DFT results

trigonal GaSF [P3m1] by DD-PBE0 => theoretical band gap E$_{g}$ 5.4 eV
CaLa4Ag5 [P4/mmm], (110) surface, 7.8 Å film by HSE06 hybrid DFT => theoretical band gap E$_{g}$ 0.0 eV
rhombohedral KZrTe$_{2}$ [R3m], (11$\bar{2}$0)-oriented surface, 4.1 Å thick layer by optB88-vdW (remark: doubtful: the cell's symmetry or starting geometry may have kept it from a lower structure) => theoretical band gap E$_{g}$ 0.0 eV
Ga3AlP2Sb2 [R3m], (11-20) surface, 8.2 Å film by r2SCAN meta-GGA => theoretical band gap E$_{g}$ 1.2 eV
cubic Ba$_{2}$SrMnO$_{6}$ [Fm$\bar{3}$m] by HSE06 hybrid DFT => theoretical band gap E$_{g}$ 0.0 eV
Zr3Pt2AuAl3 [P-62m], (10-10) surface, 17.7 Å film by SOGGA => theoretical band gap E$_{g}$ 0.0 eV
tetragonal HfPdZn$_{4}$ [P4/mmm], (1 0 1)-oriented surface, 11.5 Å thick layer by r2SCAN meta-GGA => theoretical band gap E$_{g}$ 0.0 eV
MoNiB$_{2}$, (001) surface slab, approximately 13 Å thick, indexed in the unit cell of the ordered structure by HSE12 => theoretical band gap E$_{g}$ 0.0 eV
rhombohedral platinum(IV) selenide [R$\bar{3}$m], freestanding sheet, thickness 1 layer by r2SCAN meta-GGA => theoretical band gap E$_{g}$ 1.6 eV; vs lab value: PtSe2 (1T trilayer, P-3m1): band gap = 0.0 eV (few layers, film, 3 layers, 20 K, scanning tunneling spectroscopy)
tetragonal BaSrW$_{2}$O$_{8}$ [I$\bar{4}$] by evGW@r2SCAN => theoretical band gap E$_{g}$ 7.7 eV
triclinic AuCoF$_{6}$ [P$\bar{1}$], freestanding sheet, 3L by HSE06 hybrid DFT => theoretical band gap E$_{g}$ 3.2 eV
orthorhombic Hf$_{4}$NiPtSi$_{6}$ [Fmm2] by HSE06 hybrid DFT => theoretical band gap E$_{g}$ 0.0 eV
Ca5Mg4Y [P4/mmm], (101) surface, 11.4 Å film by HSE12s => theoretical band gap E$_{g}$ 0.0 eV
NbMo3C4 [Fmm2] by HSE06 hybrid DFT => theoretical band gap E$_{g}$ 0.0 eV
trigonal Hf$_{2}$CN$_{4}$ [P$\bar{3}$m1], (10$\bar{1}$1)-oriented surface, 8.5 Å thick layer by r2SCAN meta-GGA => theoretical band gap E$_{g}$ 3.2 eV
D022 tantalum trialuminide by DFT (PBEsol) => theoretical band gap E$_{g}$ 0.0 eV; vs lab value: band gap = 0 eV (metallic, no gap)
monoclinic Mg$_{3}$ZnAl [C2/m], (1 1 0)-oriented surface, 4.2 Å thick layer by r2SCAN meta-GGA => theoretical band gap E$_{g}$ 0.0 eV
zircon-type scandium orthovanadate, (1 1 0)-oriented surface, 12.0 Å thick layer by HSE06 hybrid DFT => theoretical band gap E$_{g}$ 4.1 eV; vs lab value: bulk ScVO4 (I41/amd): optical gap = 3.49 eV (77 K, lowest band of the luminescence excitation spectrum)
monoclinic Mg$_{2}$Zn$_{3}$Al$_{2}$ [C2/m], (0 1 0)-oriented surface, 10.2 Å thick layer by HSE06 hybrid DFT => theoretical band gap E$_{g}$ 0.0 eV
orthorhombic Ag$_{3}$PSe$_{4}$ [Pmn2$_{1}$] by GW (G₀W₀@r2SCAN) => theoretical band gap E$_{g}$ 1.4 eV
rhombohedral Ru$_{5}$Rh [R32], (10$\bar{1}$0)-oriented surface, 8.1 Å thick layer by HISS => theoretical band gap E$_{g}$ 0.0 eV
monoclinic barium diazide [P2$_{1}$/m] by HSE06 hybrid DFT => theoretical band gap E$_{g}$ 5.1 eV
PtBiS [P213], (001) surface, 9.4 Å film by HSEsol+SOC => theoretical band gap E$_{g}$ 0.0 eV
tetragonal Ti$_{4}$MoN$_{4}$ [I4/m] by r2SCAN meta-GGA => theoretical band gap E$_{g}$ 0.0 eV
monoclinic InAl$_{5}$SbAs$_{5}$ [Pm] by HSE06@PBE => theoretical band gap E$_{g}$ 1.6 eV
SrCa3Zn2 [P4mm], (110) surface, 5.3 Å film by HSE06 hybrid DFT => theoretical band gap E$_{g}$ 0.0 eV
tetragonal Ta$_{4}$CoP [P4/mcc], (1 0 1)-oriented surface, 5.7 Å thick layer by HSE06 hybrid DFT => theoretical band gap E$_{g}$ 0.0 eV
hexagonal Nb$_{4}$B$_{2}$SnGe [P$\bar{6}$m2] by HSE06 hybrid DFT => theoretical band gap E$_{g}$ 0.0 eV
K2PtAs2 [Cmcm], (100) surface, 9.5 Å film by DFT (PBEsol) => theoretical band gap E$_{g}$ 0.0 eV
orthorhombic Mg$_{2}$La$_{3}$Pt$_{2}$AuIn [Amm2], (0 1 0)-oriented surface, 6.6 Å thick layer by HSE06 hybrid DFT => theoretical band gap E$_{g}$ 0.0 eV
Cr2Rh5, (001) film, about 10 Å thick ({11-23} on the underlying hexagonal axes), with Au for the outermost Rh by rev-vdW-DF2 (remark: doubtful) => theoretical band gap E$_{g}$ 0.0 eV
orthorhombic SrNiF$_{4}$ [Cmc2$_{1}$] by DFT-LDA (remark: not the ground state) => theoretical band gap E$_{g}$ 0.3 eV